Simulation summary

DFT (r2SCAN) run on Mo₃Nb₈OsO₃₂ [P1], (010) facet (remark: may be polar) finished: surface energy γ = 0.56 J/m2
r²SCAN+U run on W₄Sc₉O₂₆ [C2/m] (remark: the magnetic order is undecided) finished: maximum local magnetic moment = 0.44 μB, saturation magnetic polarisation Js = 0.03 T, magnetic energy difference ΔE = E_other − EFM (lowest-energy other order) = 0.0 meV per magnetic atom
hybrid DFT (HSE06) run on CaB₃N [P4/mbm] finished: computed Eg = 0.24 eV
DFT (r2SCAN) run on CaYAlTiO6 [P21] finished: density ρ = 4.67 g/cm³, energy relative to competing phases = 3 meV atom⁻¹, cohesive energy Ec = 6.69 eV per atom
an estimate of Ce³⁺'s light (PBEsol ΔSCF and a learned potential's force constants, scaled to measurement) run on CaLi₂SiO₄ [I-42m] finished: estimated Ce³⁺ 5d→4f emission energy = 3.22 eV
vdW-DF3-opt2 run on KSrN₂H₃ [P2₁/m] finished: cell volume per atom = 13.4 Å³ per atom
DFT (r2SCAN) run on BiSn₂Pt₃Hf₂Lu [Imm2], (130) facet finished: workfunction = 3.91 eV
r²SCANh run on Ca₁₀As₂S₇ [P2₁/c] finished: computed Eg = 1.94 eV